Simulation summary

DFT-PBEsol run on Ag5Zr [F-43m, no. 216] finished: ρ = 9.772 g/cm³, mean nearest-neighbour distance = 2.816 Å, unit cell dimension a = 7.540 Å, mean first-shell distance at the Ag site = 2.864 Å
rev-vdW-DF2 run on MnCl3 [R-3] finished: ρ = 2.987 g/cm³, mean nearest-neighbour distance = 2.372 Å, unit cell dimension a = 6.055 Å, lattice constant c = 16.95 Å, mean Mn-site bond distance (CN = 6) = 2.372 Å
DFT-PBEsol run on RbCl [P6_3/mmc, no. 194] finished: ρ = 2.317 g/cm³, mean nearest-neighbour distance = 3.205 Å, unit cell dimension a = 5.552 Å, lattice constant c = 6.492 Å, mean Rb-site bond distance (CN = 4) = 3.216 Å; vs experiment: RbCl (cubic, Fm-3m): density 2.76 g/cm³ (298 K)
DFT-PBEsol run on ordered Ta0.5Nb0.5Bi [Imm2, no. 44] finished: ρ = 12.85 g/cm³, mean nearest-neighbour distance = 2.849 Å, unit cell dimension a = 3.771 Å, b-axis lattice constant = 3.830 Å, lattice constant c = 12.37 Å, mean Bi-site bond distance (CN = 6) = 2.855 Å
DFT-PBE run on Al2GaSb2As [Imm2, no. 44] finished: ρ = 4.394 g/cm³, mean nearest-neighbour distance = 2.560 Å, unit cell dimension a = 4.297 Å, b-axis lattice constant = 12.85 Å, lattice constant c = 6.049 Å, mean Sb-site bond distance (CN = 4) = 2.680 Å
rVV10 run on PtTiS2Se2 [C2/m, no. 12] finished: ρ = 6.003 g/cm³, mean nearest-neighbour distance = 2.494 Å, unit cell dimension a = 13.12 Å, b-axis lattice constant = 3.600 Å, lattice constant c = 6.081 Å, conventional unit cell angle β = 116.4 degrees
DFT-PBEsol run on Nb2HfO6 [I4/mmm, no. 139] finished: ρ = 8.294 g/cm³, mean nearest-neighbour distance = 2.148 Å, unit cell dimension a = 3.525 Å, lattice constant c = 14.83 Å, mean Nb-site bond distance (CN = 8) = 2.147 Å
DFT-r2SCAN run on Sn4Ag3 [I4/mmm, no. 139] finished: ρ = 8.237 g/cm³, mean nearest-neighbour distance = 2.995 Å, unit cell dimension a = 3.170 Å, lattice constant c = 32.05 Å, mean first-shell distance at the Sn site = 3.375 Å
DFT-PBEsol run on elpasolite LuNaCs2Cl6 finished: ρ = 3.800 g/cm³, mean nearest-neighbour distance = 2.813 Å, unit cell dimension a = 10.57 Å, mean Lu-site bond distance (CN = 6) = 2.560 Å; vs experiment: a = 10.655 Å (X-ray powder diffraction)
DFT-PBEsol run on CuPtFe6 [P4/mmm, no. 123] finished: ρ = 10.50 g/cm³, mean nearest-neighbour distance = 2.509 Å, unit cell dimension a = 3.621 Å, lattice constant c = 7.158 Å, mean Cu-site bond distance (CN = 12) = 2.515 Å
DFT-PBEsol run on FeMnP2 [Cm, no. 8] finished: ρ = 6.539 g/cm³, mean nearest-neighbour distance = 2.225 Å, unit cell dimension a = 10.40 Å, b-axis lattice constant = 5.825 Å, lattice constant c = 7.782 Å, conventional unit cell angle β = 131.9 degrees
DFT-PBE run on NbP [P63/mmc], started as NiAs type finished: ρ = 6.450 g/cm³, mean nearest-neighbour distance = 2.545 Å, unit cell dimension a = 3.311 Å, lattice constant c = 6.720 Å, shortest interatomic distance involving Nb = 2.545 Å; vs experiment: NbP (tetragonal, I41md): density 6.5 g/cm³ (298 K)
DFT-PBEsol run on Ti2SrBaO6 [P4/mmm, no. 123], P4/mmm ordering, 67% unlike pairs finished: ρ = 5.653 g/cm³, mean nearest-neighbour distance = 2.131 Å
DFT-PBEsol run on rock-salt LaTe finished: ρ = 6.786 g/cm³, mean nearest-neighbour distance = 3.195 Å, unit cell dimension a = 6.389 Å, mean Te-site bond distance (CN = 6) = 3.195 Å; vs experiment: density 6.68 g/cm³ (cubic, theoretical density), a = 6.429 Å (diffraction)
DFT-PBEsol run on Pb3Tl2O5F2 [I4/mmm] finished: ρ = 9.492 g/cm³, mean nearest-neighbour distance = 2.335 Å, unit cell dimension a = 4.266 Å, lattice constant c = 22.08 Å, mean Tl-site bond distance (CN = 6) = 2.206 Å
DFT-PBEsol run on ScBAl2N4 [Pm, no. 6] finished: ρ = 3.461 g/cm³, mean nearest-neighbour distance = 1.761 Å, unit cell dimension a = 4.687 Å, b-axis lattice constant = 3.059 Å, lattice constant c = 5.548 Å, conventional unit cell angle β = 90.12 degrees
PBE+D3(BJ) run on AlB5As6 [P-6m2, no. 187] finished: ρ = 3.768 g/cm³, mean nearest-neighbour distance = 2.035 Å, unit cell dimension a = 3.525 Å, lattice constant c = 21.73 Å, mean As-site bond distance (CN = 3) = 2.035 Å
DFT-PBE run on tetragonal perovskite ZrSrO3 finished: ρ = 5.317 g/cm³, mean nearest-neighbour distance = 2.208 Å, unit cell dimension a = 5.810 Å, lattice constant c = 8.396 Å, mean Zr-site bond distance (CN = 6) = 2.105 Å; vs experiment: density 5.3 g/cm³ (tetragonal perovskite, 1173 K, theoretical density), a = 5.85, c = 8.295 Å (tetragonal, high-temperature form, above 900 C)
DFT-PBE run on SnZrO4 [P2_1, no. 4] finished: ρ = 2.684 g/cm³, mean nearest-neighbour distance = 1.953 Å, unit cell dimension a = 6.419 Å, b-axis lattice constant = 6.049 Å, lattice constant c = 8.727 Å, conventional unit cell angle β = 90.00 degrees
DFT-PBEsol run on NiCoSi2 [P4/mmm, no. 123] finished: ρ = 6.774 g/cm³, mean nearest-neighbour distance = 2.393 Å, unit cell dimension a = 2.771 Å, lattice constant c = 5.551 Å, mean Ni-site bond distance (CN = 14) = 2.569 Å
DFT-PBEsol run on AlScBi2O6 [P-6m2, no. 187] finished: ρ = 7.130 g/cm³, mean nearest-neighbour distance = 2.044 Å, unit cell dimension a = 3.573 Å, lattice constant c = 12.34 Å, mean Bi-site bond distance (CN = 6) = 2.363 Å
DFT-r2SCAN run on SnNbBa2O6 [P4/mmm, no. 123] finished: ρ = 6.852 g/cm³, mean nearest-neighbour distance = 2.228 Å, unit cell dimension a = 5.852 Å, lattice constant c = 4.120 Å, mean Nb-site bond distance (CN = 6) = 2.055 Å
DFT (LDA) run on rhombohedral In2O3 finished: ρ = 7.450 g/cm³, mean nearest-neighbour distance = 2.110 Å, unit cell dimension a = 5.462 Å, lattice constant c = 14.37 Å, mean In-site bond distance (CN = 6) = 2.173 Å; vs experiment: density 7.31 g/cm³ (rhombohedral), a = 5.487, c = 14.51 Å (α, corundum)
DFT-PBE run on Al3Ti2C4 [P6_3/mmc, no. 194] finished: ρ = 3.813 g/cm³, mean nearest-neighbour distance = 2.047 Å, unit cell dimension a = 3.255 Å, lattice constant c = 21.34 Å, mean Ti-site bond distance (CN = 6) = 2.281 Å